DFT results

compound; space group; system; method; result; experimental value
Ga4AlP5; -; (100) film, ~9 Å slab cut parallel to {310} of the cubic parent structure, with B occupying the outermost Ga sites; GLLB-SC; computed smallest direct gap 1.743 eV; -
KLaTi2O6; Amm2; neutral V_K, 40-atom supercell, elemental reference states; DFT-PBEsol; formation energy 4.19 eV; -
MnAu4; I4/m; (110) surface, 13.7 Å film; DFT-PBEsol; net magnetic moment 0.85 μB per atom; -
gamma-TeO2; P212121; (010) face, 10.2-Å-thick slab; HSE03; computed smallest direct gap 3.889 eV; bulk TeO2 (alpha-TeO2 (paratellurite), P41212): smallest direct gap = 3.79 eV (powder, diffuse reflectance spectroscopy)
TaNbO2S2; Cm; -; PBE+D3(BJ); density of states within about 0.2 eV of the Fermi level 0.428 states/eV per atom; -
Bi2O2Se; I4/mmm; neutral V_O, 25-atom supercell, elemental reference states; DFT-PBE; formation energy 3.16 eV; -
PbCaO2; Pmma; (100) face, 9.8-Å-thick slab; DFT-PBE; ionization potential 3.38 eV; -
rutile TiO2; P42/mnm; (110) surface, 13.0 Å film; DFT-PBEsol; electron affinity 5.32 eV; TiO2 (rutile, P42/mnm): electron affinity = 3.9 eV (approximate)